{"formula": "rock-salt YAs", "sg": "Fm-3m", "xc": "GGA-PBE", "bulk modulus [GPa]": 79}
{"formula": "trigonal PtSeTe", "sg": "P3m1, #156", "xc": "PBE+D3(BJ)", "bulk modulus [GPa]": 76}
{"formula": "cubic TaMoCo₄", "sg": "F-43m, #216", "xc": "PET-OMat-S (machine-learned potential)", "volume [Å³ per atom]": 12}
{"formula": "HfGe2SiO8", "sg": "P3m1", "xc": "MACE-MPA-0+D3(BJ) (machine-learned potential)", "lowest optical phonon at the zone centre (negative if imaginary) [cm⁻¹]": -134.3}
{"formula": "monoclinic ordered Ga₁.₅Al₀.₅O₃", "sg": "Cm, #8", "case": "at a pressure of 4 GPa", "xc": "optB88-vdW", "computed band gap [eV]": 2.6, "experiment": "Ga1.5Al0.5O3 (alloy, monoclinic beta, C2/m): band gap 5.15 eV (film, XPS energy loss onset)"}
{"formula": "trigonal GaAlBN₃", "sg": "P3m1, #156", "case": "at a pressure of 10 GPa", "xc": "mBJ", "mean electron effective mass [electron masses]": 0.44}
{"formula": "GaSbSeTe₂", "case": "ultrathin sheet", "xc": "GGA-PBEsol", "remark": "doubtful", "electron affinity [eV]": 5.0}
{"formula": "HfTi2N3", "sg": "Immm", "xc": "GGA-PBEsol", "density [g/cm³]": 8.692, "mean distance to the nearest neighbour [Å]": 2.126, "lattice constant a [Å]": 3.056, "lattice constant b [Å]": 4.321, "lattice constant c [Å]": 9.151, "mean distance from the Ti site to its 6 nearest neighbours [Å]": 2.151}
{"formula": "rhombohedral ZrAg", "sg": "R-3m, #166", "xc": "DFT-LDA", "remark": "doubtful: it includes the strain energy of another functional's geometry", "energy relative to the P4/nmm structure [meV/atom]": 218.1}
{"formula": "HfSeS", "sg": "P3m1", "xc": "PBE+D3(BJ)", "volume [Å³ per atom]": 23}
{"formula": "monoclinic ordered In₀.₅Ga₀.₂₅Al₀.₂₅N", "sg": "Pm, #6", "xc": "GW (G0W0 from PBE)", "computed smallest direct gap [eV]": 1.356}
{"formula": "monoclinic SnIn", "sg": "C2/m, #12", "xc": "GGA-PBEsol", "lowest optical phonon at the zone centre (negative if imaginary) [cm⁻¹]": 27.80}